rhombohedral HfPbO3 in R3m by DFT-PBEsol -> cell volume per atom 14.1 Å³/atom [measured: HfPbO3 (Pbam): volume = 14.10 Å³/atom (100 K, diffraction)]
tetragonal AgNiCo in I4mm by BEEF-vdW -> cell volume per atom 13.6 Å³/atom
tetragonal CdZnMg2S4 in I-4 by MACE-MPA-0 (machine-learned potential) -> cell volume per atom 23.1 Å³/atom
tetragonal CuFr5O2Te in P4/mmm, -3% biaxial strain in the (110) plane by HISS -> cell volume per atom 38.3 Å³/atom